[HSE06] HfW2C3 (space group P-3m1): calculated band-gap energy = 0.0 eV
[WC] ScFe2In (space group Fm-3m): calculated band-gap energy = 0.0 eV
[HSE06@PBE] SrZn2P2 (space group P-3m1): calculated band-gap energy = 1.5 eV; vs experiment: optical gap 1.7 eV (an indirect gap, at an unstated temperature, from a diffuse-reflectance Tauc plot, on a powder)
[HLE17] MnFe2Al3 (space group P4/mmm): calculated band-gap energy = 0.0 eV
[DD-r²SCANH] AuAlSSe (space group I212121): calculated band-gap energy = 2.1 eV
[optB88-vdW] CdGeP2 chalcopyrite: calculated band-gap energy = 0.5 eV; vs experiment: band gap 1.72 eV
[SCAN] GaBiS2 (space group P2/c): calculated band-gap energy = 0.0 eV
[rev-vdW-DF2] In2Ga2AsSb3 (space group Pmm2), (100) biaxial strain, ε_∥ = +2%, ε_⊥ = 0: calculated band-gap energy = 0.0 eV
[HSE06] Mg2Cd2Zn2Te5Se (space group Pm): calculated band-gap energy = 2.0 eV
[r²SCAN0] AgPbAlTe3 (space group Cm), at the lattice parameters of AgCdAlTe3: calculated band-gap energy = 1.9 eV
[B3LYP] Rb2MgGeTe4 (space group I-42m), +0.8% biaxial strain parallel to (100): calculated band-gap energy = 2.0 eV
[vdW-DF-cx] MoPt2Zn (space group P4/mmm), at the lattice parameters of MoRh2Zn: calculated band-gap energy = 0.0 eV
[HSE06] wurtzite BN: calculated band-gap energy = 6.5 eV; vs experiment: BN (h-BN, P63/mmc): band gap 5.97 eV (approximate)
[PBEsol+DMFT] zircon-type LuVO4 (space group I41/amd): calculated band-gap energy = 3.9 eV; vs experiment: band gap 3.8 eV (single crystal)
[rVV10] Mo2SeTe3 (space group Pm), -1.5% uniaxial strain along [100]: calculated band-gap energy = 0.0 eV
[HSE06] Ge (space group P43212), +2.25% shear strain between [110] and [001]: calculated band-gap energy = 0.9 eV